{"compound": "rock-salt gallium(III) nitride", "system": "biaxially strained by -1.5% in the (001) plane", "method": "GFN1-xTB (tight binding)", "energy relative to the unstrained structure [meV per atom]": 3.814, "average in-plane stress (σxx + σyy)/2 (tensile > 0) [GPa]": -3.886}
{"compound": "VCoSi", "space_group": "F-43m", "system": "biaxially strained by +3% in the (001) plane", "method": "LDA", "calculated Eg [eV]": 0.34}
{"compound": "CrMoN₂", "space_group": "P4/mmm", "method": "PBEsol", "K0 [GPa]": 311}
{"compound": "K4NiBi2", "space_group": "C2221", "method": "PBE", "length of lattice vector a [Å]": 6.238, "b lattice parameter [Å]": 10.45, "c-axis length [Å]": 17.02}
{"compound": "GeBi₂Sb₂Te₇", "space_group": "P-3m1", "system": "biaxially strained by +2% in the (0001) plane", "method": "LDA", "V/N [Å3/atom]": 31.7}
{"compound": "InGaNAs", "space_group": "P3m1", "method": "PBE", "softest optical mode frequency at q = 0 (negative if unstable) [cm^-1]": 24.34}
{"compound": "Rb₄EuMg₃F₁₂", "space_group": "R-3m", "method": "PBE+U", "formation energy [eV atom⁻¹]": -3.55}
{"compound": "fluorite-type silicon dioxide", "method": "r2SCAN", "V/N [Å3/atom]": 7.8, "expt.": "SiO2 (P3121): volume 12.58 Å³/atom (diffraction)"}
{"compound": "alpha-Sn", "space_group": "Fd-3m", "method": "r2SCAN+rVV10", "density of states within about 0.2 eV of the Fermi energy [states/eV per atom]": 0.028, "isotropic shear modulus μ (Hill approximation) [GPa]": 24.96, "VRH-averaged elastic modulus E [GPa]": 63.33, "elastic modulus C11 [GPa]": 69.05, "elastic modulus C12 [GPa]": 33.86, "elastic modulus C44 [GPa]": 31.55, "expt.": "C11 69 GPa (gray tin, 300 K), C12 29.3 GPa (gray tin), C44 36.2 GPa (gray tin, 300 K); Sn (β (tetragonal), I41/amd): shear modulus 20.6 GPa; Sn (β, I41/amd): Young's modulus 54 GPa"}
{"compound": "Ga₂NSb", "space_group": "R3m", "method": "r2SCAN", "calculated Eg [eV]": 0.00}
{"compound": "aluminium phosphide", "space_group": "P6₃/mmc", "method": "GFN1-xTB (tight binding)", "remark": "doubtful: it relaxed to a cell whose proportions differ from the given one's by over 8%", "V/N [Å3/atom]": 29.3}
{"compound": "zinc-blende Si₀.₅Ge₀.₅", "system": "biaxially strained by +0.5% in the (001) plane", "method": "PBEsol", "D_calc [g/cm3]": 3.915, "mean nearest-neighbour distance [Å]": 2.403, "shortest bond length from Ge to its first coordination sphere [Å]": 2.403, "d_max from Ge to its first coordination shell [Å]": 2.403, "out-of-plane strain ε⊥ for the (001) orientation [%]": -0.380}